Simulation summary

Formula & Symmetry & Case & Theory & Remark & Result & experimental value \\
\hline
SnF2 & P41212 & +1.6% uniaxial strain along [100], other dimensions held & PET-OMat-S (machine-learned potential) & - & strain energy per atom 0.273 meV atom⁻¹; σ_uniaxial (tensile > 0) 0.285 GPa & - \\
zinc-blende SiGe & F-43m & +5.4% shear strain between [110] and [001] & GW (G₀W₀@PBE) & - & calculated E_g (direct) 1.955 eV & - \\
LaYNb2O8 & C2, No. 5 & - & MACE-MPA-0 (machine-learned potential) & - & volume per atom 13.6 Å3/atom & - \\
TaNbO5 & Pm, No. 6 & -2% uniaxial strain along [001] & DFT-LDA & - & hole effective mass m_h* harmonically averaged over directions 1.855 m_0; strain energy per atom 1.466 meV atom⁻¹; σ_uniaxial (tensile > 0) -1.739 GPa & - \\
FeOCl-type TiNBr & - & - & GLLB-SC & - & calculated E_g (direct) 1.631 eV & - \\
Sr2CP2Cl2 & C2/m, No. 12 & -3% biaxial strain in the (001) plane, other dimensions held & GGA-PBE & - & hole effective mass m_h* harmonically averaged over directions 0.794 m_0; strain energy per atom 11.00 meV atom⁻¹; average in-plane stress (tensile positive) -2.205 GPa & - \\
HfO2 & Pca21, No. 29 & - & r2SCAN meta-GGA & - & arithmetic mean of the Voigt and Reuss shear moduli 118.9 GPa; Hill-averaged Young's modulus 302.8 GPa; Poisson's ratio (Voigt–Reuss–Hill average) 0.274; speed of sound (longitudinal, polycrystalline) 6.037 km s⁻¹; transverse acoustic velocity v_T in polycrystalline form 3.369 km s⁻¹ & HfO2 (P21/c): shear modulus = 109.2 GPa (powder, sonic resonance at room temperature); HfO2 (monoclinic, P21/c): Young's modulus = 240 GPa (298 K); HfO2 (phase not stated): Poisson's ratio = 0.2 \\
ZrMo3N4 & P-3m1, No. 164 & - & r2SCAN meta-GGA & - & volume per atom 10.5 Å3/atom & - \\
ordered Hf0.2Zr0.8SSe & P3m1, No. 156 & on the lattice of HfTi4S5Se5 & PBE+D3(BJ) & - & density of electronic states g(E) within roughly 0.4 eV on either side of the Fermi level 0.190 states/eV per atom & - \\
YScHf2O7 & C2, No. 5 & - & GGA-PBEsol & - & heat of formation -3.53 eV per atom & - \\
La3YO6 & Pm, No. 6 & - & r2SCAN meta-GGA & - & cell length a 6.046 Å; b-axis length 3.879 Å; c lattice constant 6.691 Å; density 6.366 g/cc; mean nearest-neighbour distance 2.346 Å; conventional-cell β 90.23 ° & - \\
CdMnS2 & P3m1, No. 156 & - & GGA-PBEsol & not the ground state & volume per atom 22.9 Å3/atom & - \\
Ti3Mo3Cu7 & R3m & - & PET-OMat-S (machine-learned potential) & - & arithmetic mean of the Voigt and Reuss shear moduli 45.73 GPa; Hill-averaged Young's modulus 125.2 GPa; elastic modulus C11 223.0 GPa; elastic modulus C12 162.8 GPa; elastic modulus C13 110.0 GPa; elastic modulus C33 229.1 GPa & - \\
ordered Cd0.5Zn0.5S & P3m1, No. 156 & - & DFT-LDA & - & calculated E_g (direct) 1.217 eV & - \\
NaTl-type LiZn & Fd-3m, No. 227 & - & PET-OMAD-S (machine-learned potential) & - & arithmetic mean of the Voigt and Reuss shear moduli 27.67 GPa; Hill-averaged Young's modulus 69.45 GPa; elastic modulus C11 63.04 GPa; elastic modulus C12 39.35 GPa; elastic modulus C44 48.25 GPa; Poisson's ratio (Voigt–Reuss–Hill average) 0.255 & - \\
Zn6B2C3O3 & Pmm2, No. 25 & - & DFT-LDA & - & heat of formation -0.08 eV per atom & - \\
ordered Ge0.5Si2Sn0.5C2 & Imm2, No. 44 & - & GGA-PBEsol & doubtful: the k-mesh, or the interpolation on it, may be too coarse & density of electronic states g(E) within roughly 0.2 eV on either side of the Fermi level 0.142 states/eV per atom & - \\
RuNi & P4/mmm, No. 123 & +1.5% uniaxial strain along [100] & WC & - & density of electronic states g(E) within roughly 0.2 eV on either side of the Fermi level 1.344 states/eV per atom; avg. Fermi velocity v_F 3.808 10⁵ m/s & - \\
MgNb2O6 & Cmmm, No. 65 & - & MACE-MPA-0 (machine-learned potential) & - & energy per atom referenced to the P-421m atomic arrangement 32.51 meV atom⁻¹ & - \\
SnGe4Si & Imm2, No. 44 & +2% biaxial strain in the (001) plane & GFN1-xTB (tight binding) & - & volume per atom 25.6 Å3/atom & - \\
ordered Ga0.4Al0.6P0.4As0.6 & Cm, No. 8 & - & PET-OMat-S (machine-learned potential) & - & volume per atom 22.5 Å3/atom & - \\
InGaO3 & R3c, No. 161 & - & GGA-PBEsol & - & volume per atom 11.1 Å3/atom & InGaO3 (P63/mmc): volume = 11.42 Å³/atom (diffraction) \\
HfMoO5 & I4mm & - & GGA-PBEsol & - & calculated band gap 0.96 eV & - \\
SrPbNd4O8 & Amm2, No. 38 & - & GGA-PBE & - & volume per atom 16.8 Å3/atom & - \\